Simulation summary

According to r2SCAN meta-GGA, ordered Mg0.5Hg0.5S in R3m (biaxially strained by -1.5% in the (0001) plane) has an a-axis lattice constant of 4.046 Å, a cell parameter along the c axis of 20.22 Å, a volumetric mass density of 5.022 g cm⁻³, an average nearest-neighbour interatomic distance of 2.469 Å, a d_min(Hg–first shell) of 2.546 Å and a longest Hg–neighbour distance in the first coordination sphere of 2.546 Å.
According to DFT-LDA, GeSi3C3Sn in Pm has an a-axis lattice constant of 5.631 Å, a lattice constant b of 3.303 Å, a cell parameter along the c axis of 5.855 Å, a volumetric mass density of 4.752 g cm⁻³, an average nearest-neighbour interatomic distance of 1.966 Å and an angle between the a and c axes of the conventional cell of 90.10 deg.
At the DFT (PBEsol) level, AgCrSeTe in R3m (biaxially strained by +1.5% in the (0001) plane) shows an a-axis lattice constant of 3.877 Å, a cell parameter along the c axis of 21.02 Å, a volumetric mass density of 6.672 g cm⁻³, an average nearest-neighbour interatomic distance of 2.626 Å, a d_min(Ag–first shell) of 2.653 Å and a longest Ag–neighbour distance in the first coordination sphere of 2.899 Å.
According to DFT (PBE), C54-TiSi2 (biaxially strained by +1% in the (001) plane) has an a-axis lattice constant of 4.860 Å, a lattice constant b of 8.360 Å, a cell parameter along the c axis of 8.547 Å, a volumetric mass density of 3.980 g cm⁻³, an average nearest-neighbour interatomic distance of 2.548 Å and a d_min(Si–first shell) of 2.540 Å. In experiments on TiSi2 (Fddd), a = 4.8, b = 8.268, c = 8.552 Å (diffraction, on the paper's own axes). In experiments on unstrained TiSi2 (Fddd), the density is 4.13 g/cm³ (pycnometry).
According to DFT (PBE), FeCu3 in P4/mmm has an a-axis lattice constant of 2.541 Å, a cell parameter along the c axis of 7.376 Å, a volumetric mass density of 8.596 g cm⁻³ and an average nearest-neighbour interatomic distance of 2.541 Å.
At the DFT (PBEsol) level, Zr2VRu3Si3 in Amm2 (-4.5% uniaxial strain along [100]) shows an a-axis lattice constant of 3.474 Å, a lattice constant b of 11.28 Å, a cell parameter along the c axis of 6.723 Å, a volumetric mass density of 7.824 g cm⁻³, an average nearest-neighbour interatomic distance of 2.494 Å and a d_min(Zr–first shell) of 2.721 Å.
At the DFT (PBEsol) level, CrTiN2 in P4/mmm shows an a-axis lattice constant of 2.940 Å, a cell parameter along the c axis of 4.132 Å, a volumetric mass density of 5.944 g cm⁻³, an average nearest-neighbour interatomic distance of 2.066 Å, a d_min(Ti–first shell) of 2.066 Å and a longest Ti–neighbour distance in the first coordination sphere of 2.079 Å.
At the DFT (PBE) level, Ta2O5 in Cmmm (biaxially strained by +0.75% in the (001) plane) shows an a-axis lattice constant of 3.900 Å, a lattice constant b of 13.25 Å, a cell parameter along the c axis of 3.888 Å, a volumetric mass density of 7.306 g cm⁻³, an average nearest-neighbour interatomic distance of 1.959 Å and a d_min(O–first shell) of 1.928 Å. When unstrained Ta2O5 (orthorhombic) is measured, the density is 8 g/cm³.